Calculated properties

| crystal | symmetry | case | observed | theory | calculated E_gap [eV] |
|---|---|---|---|---|---|
| Na2Ga2OSe3 | C2 | -1% uniaxial strain along [010] | - | TASK | 3.45 |
| zinc blende aluminum nitride | - | under +3.38% shear between [110] and [001] | unstrained AlN (zinc blende, F-43m): band gap = 5.34 eV (indirect) | evGW@r2SCAN | 5.42 |
| Pt2CuB | P-3m1 | - | - | HSE06 | 0.00 |
| W5Cu | P4/mmm | same cell size and shape as Nb5Cu | - | r2SCAN | 0.00 |
| In4PSb3 | R3m | (0001)-plane biaxial strain: -4.5%, cell clamped out of plane | - | LDA | 0.00 |
| V2Mo3 | Fmmm | - | - | HISS | 0.00 |
| MnAlF5 | Immm | biaxially strained by +0.8% in the (100) plane | - | r2SCAN+rVV10 | 3.75 |
| Ga2SnTe4 | C2/m | same cell size and shape as Ga2GeTe4 | - | HSE12s | 0.00 |
| barium disulfide | I4/mcm | biaxially strained by +1.5% in the (001) plane | BaS2 (C2/c): band gap = 2.7 eV (film, 295 K, optical transmission) | r2SCAN | 1.84 |
| NaLi2Zr3Rh3Sn3 | Imm2 | - | - | HISS | 1.75 |
| Pb3Bi2S6 | R-3m | - | - | LDA | 0.43 |
| BePbSb2 | I-42d | -1% biaxial strain in the (100) plane | - | HSE06 | 0.00 |
| iron monosilicide | Pm-3m | biaxially strained by +1% in the (110) plane | unstrained FeSi (cubic B20, P213): band gap = 0.07 eV (single crystal, 10 K, infrared reflectivity with Kramers-Kronig analysis) | r2SCAN | 0.00 |
| ScInS2 | R-3m | - | - | r2SCAN | 0.63 |
| VRhGa | I4mm | - | - | r2SCAN | 0.00 |
| K2NaInF6 | I4/m | same cell size and shape as Rb2NaInF6 | - | HSE06 | 7.50 |